BaSrTi2O6 in P4mm, biaxially strained by -1% in the (110) plane / DFT (PBE) / calculated minimum direct band gap: 2.154 eV [expt.: BaSrTi2O6 (alloy, Pm-3m): smallest direct gap = 3.96 eV (film, optical transmittance)]
GaCl3, sheet / HSE06 hybrid DFT / calculated minimum direct band gap: 5.359 eV
Al4As3Sb in Cm / HSE06 hybrid DFT / calculated minimum direct band gap: 1.888 eV
SnGe4SeTe4 in Cm, biaxially strained by -1% in the (010) plane / HSE06@PBE / calculated minimum direct band gap: 0.662 eV
InAlS3 in R3c / HSE06@PBE / calculated minimum direct band gap: 2.432 eV
Li8PbO6 in R-3, -0.8% uniaxial strain along [0001] / PBE0@PBE / calculated minimum direct band gap: 4.949 eV
2H-AlN, +0.5% [1-100] uniaxial strain / HSE06@PBE / calculated minimum direct band gap: 5.500 eV [expt.: unstrained AlN (hexagonal, P63mc): band gap = 6.28 eV (0 K)]
CdCl2-type CdBr2 in R-3m / HSE03 / calculated minimum direct band gap: 3.912 eV [expt.: band gap = 4.47 eV]